DFT results

- ordered Sc0.25Al0.75N (Pm, No. 6), +3% equibiaxial strain in (100): PBEsol on HSE06 bands with spin–orbit coupling electron mobility averaged over all directions at 300 K 337.3 cm²/(V s), average electron mobility μe parallel to the strain plane at 300 K 418.2 cm²/(V s), electron mobility perpendicular to the strained plane at 300 K 175.5 cm²/(V s), orientation-averaged mobility of holes at 300 K 32.34 cm²/(V s), mean in-plane hole mobility at 300 K (plane of strain) 18.16 cm²/(V s), hole drift mobility perpendicular to the plane of strain (T = 300 K) 60.70 cm²/(V s)
- NbRhSn (F-43m): PBEsol on HSE06 bands with spin–orbit coupling electron mobility averaged over all directions at 300 K 712.1 cm²/(V s), electron mobility parallel to the applied stress at 300 K 712.1 cm²/(V s), average μe perpendicular to the stress direction at T = 300 K 712.1 cm²/(V s), orientation-averaged mobility of holes at 300 K 176.2 cm²/(V s), μp (∥ stress, 300 K) 176.2 cm²/(V s), μp (⊥ stress, avg., 300 K) 176.2 cm²/(V s)
- silicon monophosphide (R-3m, No. 166), +2% equibiaxial strain in (0001): PBEsol on HSE06 bands with spin–orbit coupling (remark: doubtful) electron mobility averaged over all directions at 300 K 226.0 cm²/(V s), average electron mobility μe parallel to the strain plane at 300 K 310.7 cm²/(V s), electron mobility perpendicular to the strained plane at 300 K 56.58 cm²/(V s), orientation-averaged mobility of holes at 300 K 492.8 cm²/(V s), mean in-plane hole mobility at 300 K (plane of strain) 270.4 cm²/(V s), hole drift mobility perpendicular to the plane of strain (T = 300 K) 937.6 cm²/(V s)
- Ca2AuP (Fm-3m): PBEsol on HSE06 bands with spin–orbit coupling electron mobility averaged over all directions at 300 K 579.9 cm²/(V s), orientation-averaged mobility of holes at 300 K 1099 cm²/(V s)
- RbLiCdS2 (I-4m2): PBEsol on HSE06 bands with spin–orbit coupling electron mobility averaged over all directions at 300 K 81.52 cm²/(V s), basal-plane electron mobility at 300 K 85.22 cm²/(V s), c-axis electron mobility μn (300 K) 74.14 cm²/(V s)
- Sc2InAlN4 (P3m1): PBEsol on HSE06 bands with spin–orbit coupling electron mobility averaged over all directions at 300 K 435.5 cm²/(V s), basal-plane electron mobility at 300 K 538.8 cm²/(V s), c-axis electron mobility μn (300 K) 229.0 cm²/(V s), orientation-averaged mobility of holes at 300 K 20.86 cm²/(V s), hole mobility in the ab plane at 300 K 31.29 cm²/(V s), hole mobility μh along [001] at 300 K 0.004 cm²/(V s)
- AlIn2N3 (P-3m1, No. 164), -2.4% equibiaxial strain in (0001): PBEsol on HSE06 bands with spin–orbit coupling electron mobility averaged over all directions at 300 K 1398 cm²/(V s), average electron mobility μe parallel to the strain plane at 300 K 1322 cm²/(V s), electron mobility perpendicular to the strained plane at 300 K 1550 cm²/(V s), orientation-averaged mobility of holes at 300 K 34.32 cm²/(V s), mean in-plane hole mobility at 300 K (plane of strain) 42.52 cm²/(V s), hole drift mobility perpendicular to the plane of strain (T = 300 K) 17.93 cm²/(V s)
- Al2NP (Cm), -1% uniaxial strain along [100]: PBEsol on HSE06 bands with spin–orbit coupling electron mobility averaged over all directions at 300 K 508.4 cm²/(V s), electron mobility parallel to the applied stress at 300 K 438.3 cm²/(V s), average μe perpendicular to the stress direction at T = 300 K 543.4 cm²/(V s), orientation-averaged mobility of holes at 300 K 88.93 cm²/(V s), μp (∥ stress, 300 K) 39.48 cm²/(V s), μp (⊥ stress, avg., 300 K) 113.7 cm²/(V s)
- ordered Ga0.5Al0.5N (P4/nmm, No. 129), -0.8% equibiaxial strain in (001): PBEsol on HSE06 bands with spin–orbit coupling electron mobility averaged over all directions at 300 K 482.0 cm²/(V s), average electron mobility μe parallel to the strain plane at 300 K 488.3 cm²/(V s), electron mobility perpendicular to the strained plane at 300 K 469.4 cm²/(V s) [observed: Ga0.5Al0.5N (alloy, P63mc): electron mobility 33.6 cm²/(V s) (film, doped, 1.4e+18 carriers per cm³, 295 K, Hall mobility, van der Pauw Hall effect)]
- β-beryllia, +2% equibiaxial strain in (110): PBEsol on HSE06 bands with spin–orbit coupling electron mobility averaged over all directions at 300 K 425.8 cm²/(V s), average electron mobility μe parallel to the strain plane at 300 K 440.0 cm²/(V s), electron mobility perpendicular to the strained plane at 300 K 397.2 cm²/(V s)
- TaRuAs (F-43m): PBEsol on HSE06 bands with spin–orbit coupling electron mobility averaged over all directions at 300 K 504.5 cm²/(V s), average electron mobility μe parallel to the strain plane at 300 K 504.5 cm²/(V s), electron mobility perpendicular to the strained plane at 300 K 504.5 cm²/(V s), orientation-averaged mobility of holes at 300 K 154.7 cm²/(V s), mean in-plane hole mobility at 300 K (plane of strain) 154.7 cm²/(V s), hole drift mobility perpendicular to the plane of strain (T = 300 K) 154.7 cm²/(V s)
- ZnAlAsS (R3m), -2.4% biaxial strain in the (0001) plane: PBEsol on HSE06 bands with spin–orbit coupling electron mobility averaged over all directions at 300 K 645.8 cm²/(V s), average electron mobility μe parallel to the strain plane at 300 K 588.6 cm²/(V s), electron mobility perpendicular to the strained plane at 300 K 760.2 cm²/(V s), orientation-averaged mobility of holes at 300 K 154.6 cm²/(V s), mean in-plane hole mobility at 300 K (plane of strain) 215.7 cm²/(V s), hole drift mobility perpendicular to the plane of strain (T = 300 K) 32.17 cm²/(V s)
- AlGa2NP2 (I-4m2, No. 119), -3.6% equibiaxial strain in (001): PBEsol on HSE06 bands with spin–orbit coupling electron mobility averaged over all directions at 300 K 1136 cm²/(V s), average electron mobility μe parallel to the strain plane at 300 K 1077 cm²/(V s), electron mobility perpendicular to the strained plane at 300 K 1252 cm²/(V s), orientation-averaged mobility of holes at 300 K 114.4 cm²/(V s), mean in-plane hole mobility at 300 K (plane of strain) 139.6 cm²/(V s), hole drift mobility perpendicular to the plane of strain (T = 300 K) 64.12 cm²/(V s)
- LiGeNO (R3m, No. 160): PBEsol on HSE06 bands with spin–orbit coupling electron mobility averaged over all directions at 300 K 323.5 cm²/(V s), basal-plane electron mobility at 300 K 374.3 cm²/(V s), c-axis electron mobility μn (300 K) 222.0 cm²/(V s)
- LiMgN (F-43m): PBEsol on HSE06 bands with spin–orbit coupling electron mobility averaged over all directions at 300 K 347.5 cm²/(V s), orientation-averaged mobility of holes at 300 K 23.83 cm²/(V s)
- AlSiCN (P3m1, No. 156), -2.4% strain applied along the [11-20] axis: PBEsol on HSE06 bands with spin–orbit coupling electron mobility averaged over all directions at 300 K 542.0 cm²/(V s), electron mobility parallel to the applied stress at 300 K 485.4 cm²/(V s), average μe perpendicular to the stress direction at T = 300 K 570.3 cm²/(V s), orientation-averaged mobility of holes at 300 K 146.2 cm²/(V s), μp (∥ stress, 300 K) 328.4 cm²/(V s)